Formula; Symmetry; System; experiment; Functional; Remark; Result
trigonal TeSe; P3₂21; neutral interstitial Cu atom, 24-atom cell, Se-rich; -; r2SCAN+rVV10; doubtful: it includes the strain energy of another functional's geometry; E_form 1.22 eV
trigonal InGaAs₂; P3m1; Zn dopant on a Ga site, under -1.5% of biaxial strain in the (0001) plane, 1 in 9; -; DFT-PBE; doubtful; energy of substitution 0.50 eV
cubic In; Im-3m; substitutional Cd dopant, 1 in 32; -; DFT-PBEsol; doubtful; energy of substitution 0.01 eV
2H-LaBr₂; -; sheet, 3 layers; -; DFT (LDA); -; electronic DOS in a window of about ±0.2 eV centered on the Fermi energy 1.429 states/eV per atom
monoclinic SnSi₃O₈; C2; -; -; mBJ; -; "theoretical maximum gap around the Fermi energy 5.773 eV; theoretical energy separation between the highest filled and lowest empty states 5.773 eV"
ScInO3; R3c; -; -; DFT-PBEsol; -; average electron effective mass 0.39 m₀
orthorhombic HfZrO₄; Pban; -; -; PBEsol0; -; theoretical VBM–CBM gap 6.64 eV
cuprite (Cu₂O); -; (111) surface plane, 10.0 Å film; bulk Cu2O (cuprite, Pn-3m): band gap = 2.2 eV; HSE03; -; theoretical VBM–CBM gap 1.58 eV
tetragonal Ba₃ZrSn₂O₉; P4/mmm; neutral antisite Zr on the Sn sublattice, 30-atom cell, from the pure elements; -; DFT-PBEsol; -; E_form -5.63 eV
TiO₂; -; (001) film, about 9 Å thick, with Se for the outermost O; -; DFT (LDA); -; "electronic DOS in a window of about ±0.2 eV centered on the Fermi energy 0.517 states/eV per atom; spin polarization near the Fermi level 46.14 %; maximum site-projected spin moment 0.222 μ_B"
orthorhombic W₃GeSi₅; Fmm2; As dopant on a Si site (next to 3 Ge, 2 Si and 5 W), 1 in 15; -; DFT-PBEsol; -; "a 4.565 Å; lattice constant b 13.70 Å; c-axis length 7.908 Å; average bond length at the dopant site (10 nearest neighbors) 2.660 Å; relative change in volume per atom 0.904 %"
cubic Li₂CdPd; Fm-3m; -; -; DFT-PBEsol; -; electronic DOS in a window of about ±0.4 eV centered on the Fermi energy 0.320 states/eV per atom
tetragonal Sr₂ZnMoO₆; -; neutral Sr vacancy, 30-atom cell; -; DFT-PBEsol; doubtful: the moment doesn't fit the electron count, so bands are partly filled on this k-mesh; "M_tot per cell 1.738 μ_B; maximum site-projected spin moment 0.256 μ_B"
hexagonal VReB₄; P-6m2; -; -; DFT-PBEsol; -; "a 2.853 Å; c-axis length 7.505 Å"
trigonal AlBN₂ (11-20) surface; P3m1; 7.1 Å film; -; DFT-PBE; -; IP 4.96 eV
beta-TaNO; -; -; volume = 10.76 Å³/atom (diffraction); MACE-MPA-0 (machine-learned potential); -; volume 10.9 Å3/atom